Simulation summary

Task: estimate the HSE06 result for Ba4Ta2O9 (No. 15) (remark: without LO-TO splitting).
Answer: highest-frequency Γ mode without LO–TO splitting 833 1/cm

Q: What does TASK give for Na2ZnO2 (No. 14)?
A: The theoretical E_g,dir^TASK − E_g,fund^TASK is 0.00 eV.

Q: What does DD-r2SCANH give for DyCu3S3 (R-3) (remark: 4f levels left out)?
A: The offset of the lowest direct gap above the band gap computed with DD-r²SCANH is 0.33 eV.

Task: estimate the r2SCAN result for LiRa3Ti5Ta3O21 (No. 36).
Answer: heat of formation -3.28 eV/atom

Q: What does r2SCAN give for Zr2BN (No. 63)?
A: The highest zone-centre vibrational wavenumber excluding the longitudinal-optical (LO) shift is 725 1/cm and the frequency of the most intense Raman mode in the 700–1400 cm⁻¹ range is 725 1/cm.

Task: estimate the r2SCAN+rVV10 result for Ca2LaZn (No. 139).
Answer: crystallographic density D_x 3.54 g/cm3, energy relative to the most stable decomposition products 13 meV/atom, E_coh 2.73 eV/atom and DOS at E_F 0.74 per eV per atom

Q: What does r2SCAN give for Re2Tc (R-3m)?
A: The bulk modulus B_0 is 367 GPa.

Task: estimate the r2SCAN+rVV10 result for LiCu5I6 (No. 156).
Answer: mean atomic volume 26.9 Å^3/atom

Q: What does r2SCAN, at 300 K with vibrations give for sulvanite copper niobium selenide?
A: The V(300 K) from r2SCAN with phonon contributions is 23.01 Å^3/atom.

Task: estimate the Boltzmann equation in r2SCAN, with Cu's mass set to 107.9 result for 2H-copper aluminum dioxide (temperature: 300, mass of: Cu, mass: 107.9).
Answer: share of κ_lat due to interband phonon tunnelling at 300 K (r2SCAN, Boltzmann equation, mass substitution on one element) 0.34 %, 4-phonon to total scattering rate ratio τ_4ph⁻¹/τ_tot⁻¹ for heat-carrying modes with one element's mass rescaled (phonon BTE, r2SCAN, 300 K) 8.9 %, phonon mean free path at 50% cumulative lattice thermal conductivity at 300 K (BTE, r2SCAN, one element's mass changed) 83.8 nm, κ_L along a at 300 K (BTE, r2SCAN, one element's mass modified) 54.96 W/m-K, b-direction κ_ph at 300 K from the Peierls–Boltzmann equation at the r²SCAN level, with one element assigned a different atomic mass 54.96 W/m-K and phonon thermal conductivity in the c direction at 300 K from the BTE with r2SCAN force constants and one element assigned a different mass 69.29 W/m-K

Task: estimate the r2SCAN+rVV10 result for Ca5B3N6 (Im-3m).
Answer: modulus of rigidity (G) 46 GPa and E-modulus 119 GPa

Q: What does r2SCAN give for Mg2AsN3 (Cmc21)?
A: The largest squared coupling factor of the longitudinal thickness mode is 15.7 %, the d_33,max is 15.5 pC/N, the e_33,max is 1.82 C/m2, the largest transverse piezoelectric stress coefficient e31,f of a film clamped in plane is 1.56 C/m2, the piezoelectric voltage coefficient g_33 along the direction of its maximum is 120.0 mV m/N and the (e31,f²/ε)_max is 21.9 GPa.

Q: What does Meep, on r2SCAN with the gap of HSE06 give for La2Mn2O3Se2 (No. 139)?
A: The 248 nm extinction ratio as a wire-grid polarizer is 19.0 dB and the wire-grid transmittance T at λ = 248 nm is 53 %.

Q: What does r2SCAN give for CoZn3 (No. 139)?
A: The max. atomic moment is 1.29 μB, the saturation magnetic polarisation J_s is 0.24 T, the abs(P(E_F)) is 49 % and the magnetic energy difference ΔE = E_other − E_FM (lowest-energy other order) is 9 meV per magnetic atom.

Task: estimate the an independent-particle absorption spectrum (r2SCAN, shifted to HSE06's gap) result for La2PtO4 (No. 64) (gap: HSE06, wavelength: 193, thickness: 500).
Answer: theoretical absorption onset relative to the band gap 0.70 eV, real refractive index (193 nm) 2.79 and birefringence at 193 nm 0.197

Q: What does r2SCAN give for the (20-1) surface of W3Al2Si4 (No. 5)?
A: The γ_surf is 2.25 J m-2.

Task: estimate the r2SCAN result for the (100) surface of ZnIn5O8 (No. 216).
Answer: electron work function 3.75 eV

Q: What does r2SCAN+DMFT at 600 K with a fixed double counting give for Fe8Co (No. 148) (double counting: fixed, bands: r2scan, kelvin: 600)?
A: The sensitivity of the electrical resistivity to a factor-of-ten decrease in the assumed scattering rate is 12 %, the S²σ (paramagnetic, DMFT, T = 600 K) is 0.0 μW/(cm K²) and the paramagnetic-state electron thermal conductivity at 600 K from dynamical mean-field theory is 21.0 W/m-K.

Q: What does Boltzmann equation in the hybrid HSE06 give for GeAsN3 (No. 4)?
A: The ratio of coherences' conductivity κ_C to total lattice thermal conductivity at 300 K (Boltzmann equation, HSE06) is 0.21 %, the κ_L,max/κ_L,min (HSE06, 300 K) is 1.21, the HSE06 lattice thermal conductivity along the least conductive direction at 300 K is 41.73 W/m-K, the HSE06 average phonon linewidth-to-frequency ratio at 300 K is 0.5 % and the HSE06-BTE ⟨κ_l⟩ at 300 K is 46.48 W/m-K.

Q: What does r2SCAN give for the (010) surface of HfZr5N5 (No. 12)?
A: The electron work function is 2.62 eV.

Task: estimate the r2SCAN+U result for NiMnO2F2 (No. 13).
Answer: crystallographic density D_x 5.03 g/cm3 and energy relative to the most stable decomposition products 42 meV/atom

Task: estimate the r2SCAN result for Ca4MgPb3 (Im-3m).
Answer: modulus of rigidity (G) 13 GPa and E-modulus 35 GPa

Task: estimate the r2SCAN result for Ca2Rh3P (No. 166).
Answer: heat of formation -0.79 eV/atom

Q: What does r2SCAN give for In4PbBi3 (I4/mcm)?
A: The bulk modulus B_0 is 42 GPa.

Task: estimate the r2SCAN result for Au4Cd10As (R-3m).
Answer: mean atomic volume 23.1 Å^3/atom

Experimentally, MoC (hexagonal) has a resistivity of 50 μΩ cm.
Q: What does r2SCAN give for γ-molybdenum monocarbide?
A: The resistivity ρ at 300 K is 8.4 μΩ-cm.

Task: estimate the r2SCAN result for ZnAlPSe (R3m).
Answer: high-frequency dielectric constant ε_∞ (r2SCAN) 6.84

Task: estimate the r2SCAN result for the (010) surface of Ti6VIr5 (No. 65).
Answer: electron work function 4.53 eV

Task: estimate the DD-r2SCANH with spin-orbit coupling result for Mg2Ge3O8 (No. 212).
Answer: offset of the lowest direct gap above the band gap computed with DD-r²SCANH 0.05 eV

Measurements on Na2In2GeS6 (Cc) find a volume of 25.07 Å³/atom (293 K, diffraction).
Q: What does HSE06+D3 give for Na2In2GeS6 (No. 9)?
A: The mean atomic volume is 23.9 Å^3/atom.

Q: What does BSE on r2SCAN give for ordered Mg0.8Zn0.2O (No. 12)?
A: The O K-edge XLD is 1.22 Mb and the Bethe-Salpeter exciton binding energy E_b of the first O 1s absorption peak is -3.3 eV.

Task: estimate the HSE06 result for LiMnHfSe4 (Imma).
Answer: theoretical min. direct gap 0.77 eV